DFT (LDA) run on 3R-MoSe2 [R3m], sheet, 2 layers (remark: doubtful) finished: CBM depth below vacuum = 4.3 eV
DFT (PBE) run on InAlO3 [P63/mmc], V_Al (q = 0), 30-atom cell finished: average outward displacement of the defect's nearest neighbors = 0.210 Å, maximum atomic displacement in the host lattice = 0.256 Å
SevenNet-l3i5 (machine-learned potential) run on Li3Zn2SbO6 [C2/m] finished: V/N = 10 A^3/atom
PBE+D3(BJ) run on ordered Si1.5Ge0.5CO2 [C2] finished: enthalpy of formation = -1.4 eV atom⁻¹
DFT (r2SCAN) run on Co3NiAl4 [Im-3m], Mn_Ni, 1 in 4 finished: average DOS within approximately ±0.4 eV of the Fermi level = 0.406 states/eV per atom, spin polarisation near the Fermi level = 20.59 %, total magnetic moment per cell = 10.37 μB, max. atomic spin moment ms = 2.983 μB
PET-MAD-S 1.6 (machine-learned potential) run on ZrNbF6 [Fm-3m], V_Nb (q = 0), 32-atom cell, from the pure elements finished: formation energy E_f = -1.7 eV
vdW-DF-cx run on Sc2GaAlN4 [Cm] finished: electron effective mass = 0.41 m_e
DFT (PBEsol) run on CrGeTe2 [Pnnm], (001) slab, 4.0 Å film finished: average DOS within approximately ±0.2 eV of the Fermi level = 0.307 states/eV per atom, spin polarisation near the Fermi level = 99.22 %, max. atomic spin moment ms = 3.623 μB
PBE+D3(BJ) run on ZrPCl [P3m1], ultrathin sheet, 1 layer (remark: doubtful) finished: CBM depth below vacuum = 3.7 eV
DFT (PBE) run on ZB InP, V_In (q = 0), 32-atom cell finished: average outward displacement of the defect's nearest neighbors = -0.144 Å, maximum atomic displacement in the host lattice = 0.144 Å
r2SCAN+D3(BJ)-ATM run on ordered Ba0.5Sr0.5ZrO3 [I-42m], Hf_Zr, 1 in 8 finished: substitution energy = -0.3 eV
DFT (PBE) run on ordered In0.5Ga0.5P [P3m1], Mg_In (site 1 of 2), 1 in 8 (remark: doubtful: it includes the strain energy of another functional's geometry) finished: substitution energy = 0.1 eV
DFT (r2SCAN) run on TiTaNb2C4 [P4mm], (110) slab, 6.6 Å film finished: surface formation energy = 1.6 J/m2
rev-vdW-DF2 run on fluorite-type Al2Cu [Fm-3m], (110) surface, 10.1 Å film finished: theoretical bandgap = 0.0 eV; vs expt.: bulk Al2Cu (Al2Cu type, I4/mcm): band gap = 0 eV (a metal, no gap)
DFT (PBEsol) run on V2H [I41/amd] finished: unit-cell parameter a = 5.811 Å, cell parameter along the c axis = 6.619 Å; vs expt.: a = 6.035 Å (β1, tetragonal, neutron diffraction)
DFT (PBE) run on CuAu-ordered In0.5Ga0.5Sb [P-4m2], V_Ga (q = 0), 32-atom cell, from the pure elements finished: formation energy E_f = 2.2 eV
PBE+D3(BJ) run on NbS2 [R-3m], ultrathin sheet, 3 layers finished: mean nearest-neighbor separation = 2.468 Å, out-of-plane distance between the outermost atoms = 15.01 Å, mean interlayer d-spacing = 5.952 Å
PBE+D3(BJ) run on spinel CdAl2Se4 (remark: doubtful: it includes the strain energy of another functional's geometry) finished: enthalpy of formation = -0.8 eV atom⁻¹
DFT (PBE) run on CoNiB2 [Amm2], (010) slab, 5.7 Å film finished: average DOS within approximately ±0.2 eV of the Fermi level = 0.666 states/eV per atom
WC run on body-centered cubic Nb, (001) slab, 8.2 Å film finished: theoretical bandgap = 0.0 eV; vs expt.: bulk Nb (Im-3m): band gap = 0 eV (a metal, no gap)
HSE06@PBE run on ordered Hf0.5Zr0.5Se2 [C2/m], ultrathin sheet, 1 layer finished: theoretical direct gap Eg,dir = 1.248 eV
DFT (PBEsol) run on ordered Cd0.5Zn0.5Te [I-42d], (110) slab, 4.5 Å film finished: mean nearest-neighbor separation = 2.616 Å, geometric slab thickness excluding atomic radii = 2.960 Å, shortest nearest-neighbor distance = 2.562 Å
DFT (PBE) run on TiNbO4 [P-421m] (remark: doubtful: the run may have ended in a false, metastable or unconverged electronic or spin state) finished: average DOS within approximately ±0.4 eV of the Fermi level = 0.509 states/eV per atom, spin polarisation near the Fermi level = 31.30 %, max. atomic spin moment ms = 0.254 μB
DFT (PBEsol) run on Ga4Al2As3P3 [P1] finished: electron effective mass = 0.18 m_e
DFT (PBEsol) run on Hf2MnAs2 [Cm] finished: enthalpy of formation = -0.7 eV atom⁻¹
DFT (PBEsol) run on Ba2TiNbO6 [Fm-3m] finished: average DOS within approximately ±0.4 eV of the Fermi level = 0.210 states/eV per atom
DFT (PBEsol) run on ordered Sn0.125Si0.375Ge0.5 [Amm2], Si_Sn (q = 0), under -2% of biaxial strain in the (001) plane, 32-atom cell, from the pure elements (remark: doubtful: it includes the strain energy of another functional's geometry) finished: formation energy E_f = -0.3 eV
PET-OMAD-S+D3(BJ) (machine-learned potential) run on AlTaO4 [C2/m] finished: V/N = 12 A^3/atom; vs expt.: volume = 11.73 Å³/atom (diffraction)
DFT (LDA) run on SrPtAs [P63/mmc], (11-20) surface, 8.4 Å film finished: mean nearest-neighbor separation = 2.616 Å, geometric slab thickness excluding atomic radii = 6.728 Å, shortest nearest-neighbor distance = 2.367 Å
DFT (r2SCAN) run on NiPt3Si4 [I4mm], V_Pt (q = 0) (10-fold site), 32-atom cell, from the pure elements (remark: doubtful: it includes the strain energy of another functional's geometry) finished: formation energy E_f = 2.8 eV
DFT (PBE) run on GeSb4Te4 [P-3m1], neutral Sb vacancy (3-fold site), 36-atom cell finished: average outward displacement of the defect's nearest neighbors = -0.034 Å, maximum atomic displacement in the host lattice = 0.325 Å
DFT (PBE) run on ScTaO4 [C2/c], (010) slab, 16.2 Å film finished: CBM depth below vacuum = 3.0 eV